FeCoPdNi (Pmmm)
functional: WC
average volume per atom: 11.9 Å^3/atom

LiInO$_2$ (P4/mmm), P4/mmm symmetry prior to optimization
functional: r²SCAN
average volume per atom: 10.2 Å^3/atom

SnTi3CGe3 (Cm)
functional: GGA-PBE
average volume per atom: 16.9 Å^3/atom

PdPt$_3$SiGe$_3$ (Pm), under biaxial strain of -0.5% in the (001) plane
functional: r²SCAN
average volume per atom: 16.0 Å^3/atom

Ta3NbO10 (Pmm2), +1% biaxial strain in the (001) plane
functional: GGA-PBE
average volume per atom: 12.9 Å^3/atom

rutile TiO$_2$ (P4$_2$/mnm), ε_[001] = +3%, uniaxial
functional: LDA
average volume per atom: 10.1 Å^3/atom
lab value: unstrained TiO2 (P42/mnm): volume 10.41 Å³/atom (diffraction)

InGaPAs (Cm)
functional: r²SCAN
average volume per atom: 24.1 Å^3/atom

Sn2SSe (Cm)
functional: LDA
average volume per atom: 24.4 Å^3/atom

Cd$_2$SnZnO$_4$ (Pmm2)
functional: LDA
average volume per atom: 15.0 Å^3/atom

Sn4GeSeTe4 (R3m)
functional: GGA-PBEsol
average volume per atom: 29.2 Å^3/atom

TaWC$_2$ (Pmm2)
functional: revTPSS
average volume per atom: 10.8 Å^3/atom

stannite Cu$_2$ZnGeTe$_4$, under biaxial strain of +0.5% in the (001) plane
functional: GGA-PBEsol
average volume per atom: 26.7 Å^3/atom

ScGa$_3$N$_4$ (Pm-3m), under biaxial strain of +1.5% in the (110) plane
functional: SevenNet-l3i5 (machine-learned potential)
average volume per atom: 10.6 Å^3/atom

La$_2$FeAlO$_6$ (P4/mmm)
functional: GGA-PBEsol
average volume per atom: 10.9 Å^3/atom

PTaF8 (Cmmm), at 1.5 GPa
functional: PBE+D3(BJ)
average volume per atom: 14.1 Å^3/atom

MgZnO$_2$ (Cm), under biaxial strain of +1% in the (100) plane
functional: GGA-PBEsol
average volume per atom: 11.9 Å^3/atom

RuCo$_3$Si$_8$ (Cmmm), under biaxial strain of -2.25% in the (001) plane
functional: MACE-MPA-0 (machine-learned potential)
average volume per atom: 13.2 Å^3/atom

Al4SeS3 (P3m1)
functional: PBE+D3(BJ)
average volume per atom: 22.2 Å^3/atom

ZrWS$_4$ (P-6m2), under biaxial strain of -2% in the (0001) plane
functional: GFN1-xTB (tight binding)
remark: doubtful: it relaxed to a cell whose proportions differ from the given one's by over 8%
average volume per atom: 18.5 Å^3/atom

Sr$_3$ZrSn$_2$O$_9$ (P-3m1)
functional: r²SCAN
average volume per atom: 13.7 Å^3/atom

K2CdZnP2 (P-6m2)
functional: rVV10
average volume per atom: 26.7 Å^3/atom

CoAgCu2 (Pmm2)
functional: EAM (force field)
average volume per atom: 13.3 Å^3/atom

InGa$_2$AlO$_6$ (R3)
functional: LDA
average volume per atom: 9.9 Å^3/atom

AuTe2Cl (Cmcm)
functional: r2SCAN+D3(BJ)
average volume per atom: 26.6 Å^3/atom
lab value: volume 26.16 Å³/atom (diffraction)